DFT results

Formula  Space group  System  Functional  Remark  Result  experiment
Mo2V2SeTe7  P3m1, No. 156  -  rev-vdW-DF2  -  density 7.133 g/cm³; mean distance to the nearest neighbour 2.685 Å; lattice constant a 3.525 Å; lattice constant c 27.39 Å; mean distance from the V site to its 6 nearest neighbours 2.691 Å  -
gray As  R-3m  +4.5% uniaxial strain along [11-20]  r²SCAN+D3(BJ)  -  volume 21.8 Å³ per atom  unstrained As (R-3m): volume = 21.33 Å³/atom (78 K, diffraction)
Sn3Ge2Si7  Cm  -1.2% uniaxial strain along [001]  r2SCAN meta-GGA  -  volume 23.6 Å³ per atom  -
MgUSr2O6  Fm-3m, No. 225  -  DFT (PBEsol)  -  lowest optical phonon at the zone centre (negative if imaginary) -175.3 cm⁻¹; mean electronic relative permittivity 4.116; long-wavelength refractive index (mean over directions) 2.029; birefringence (extraordinary less ordinary index) 0.000  -
Sc8C2N2Se3S  C2/m  -3% biaxial strain in the (001) plane  r2SCAN meta-GGA  -  density of states within about 0.4 eV of the Fermi level 0.256 states/eV per atom; energy relative to the unstrained cell 27.33 meV/atom; mean in-plane stress, positive in tension -9.605 GPa  -
silane  C2/c, No. 15  at 2 GPa  HSE06+BSE  -  median energy of the optical transitions 7.162 eV  -
Ga4Al3P4As3  R3m  -  r2SCAN meta-GGA  doubtful  mean electron effective mass 0.40 electron masses  -
LiCs2NF6  Fm-3m, No. 225  -  r2SCAN meta-GGA  -  computed band gap 3.09 eV  -